Computed values

Q: What does PBE give for Li2AgAl (F-43m)?
A: The D(E) averaged from about 0.2 eV below to about 0.2 eV above E_F is 0.328 states/eV per atom, the Fermi velocity averaged over the Fermi surface is 9.873 10⁵ m/s, the direction-averaged Drude plasma frequency is 7.491 eV and the directionally averaged resistivity–mean free path product is 9.023 10⁻¹⁶ Ω m².

Q: What does PBE+D3(BJ) give for In₄TeSeS₂ (R3m, rhombohedral) (sheared by +2.25% between the [1-100] and [0001] axes)?
A: The average nearest-neighbour interatomic distance is 2.650 Å, the shortest In nearest-neighbour distance is 2.575 Å and the maximum distance from In to its first-shell neighbors is 2.800 Å.

Q: What does SCAN give for a sheet of GeSb2S4 (remark: doubtful)?
A: The electron affinity (EA) is 6.0 eV.

In experiments on unstrained LiBr (Fm-3m), the volume is 20.81 Å³/atom (diffraction).
Q: What does PBE give for LiBr (P63/mmc) (-2% biaxial strain in the (10-10) plane)?
A: The average volume per atom is 20 Å^3/atom.

Q: What does SevenNet-l3i5 (machine-learned potential) give for VNi₃N (Pm-3m, cubic)?
A: The Voigt–Reuss–Hill shear modulus is 42.75 GPa, the E_VRH is 121.0 GPa, the C11 is 304.5 GPa, the C12 is 205.9 GPa, the C44 is 38.88 GPa and the Poisson's ratio (Hill) is 0.415.

Q: What does PW91 give for Li₄AsH (I4₁/a, tetragonal)?
A: The m_e* is 0.32 m0.

Task: estimate the HSE06 result for W₂MoSi₆ (C222, orthorhombic) (at 16 GPa).
Answer: computed direct band gap 1.134 eV

Q: What does mBJ give for ilmenite-type MnSnO₃?
A: The magnetic moment is 0.0 Bohr magnetons per atom.

Task: estimate the MACE-MPA-0 (machine-learned potential) result for Bi₂FeAlO₆ (R3, rhombohedral) (under biaxial strain of +3% in the (0001) plane) (remark: not the ground state).
Answer: strain-induced change in total energy 20.23 meV atom⁻¹ and ⟨σ_∥⟩ (tension positive) 8.421 GPa

Task: estimate the RPBE result for AlB2-type CrB₂ (at 8 GPa).
Answer: magnetic moment 0.5 Bohr magnetons per atom

Task: estimate the PBE result for PtSTe (Cm, monoclinic).
Answer: average volume per atom 23 Å^3/atom

Task: estimate the LDA result for CuAl (P-6m2, hexagonal) (uniaxial strain ∥ [0001]: -2.25%, transverse dimensions constant).
Answer: D(E) averaged from about 0.2 eV below to about 0.2 eV above E_F 0.225 states/eV per atom, Fermi velocity averaged over the Fermi surface 8.497 10⁵ m/s, strain-induced change in total energy 6.103 meV atom⁻¹ and σ (uniaxial, tension positive) -7.021 GPa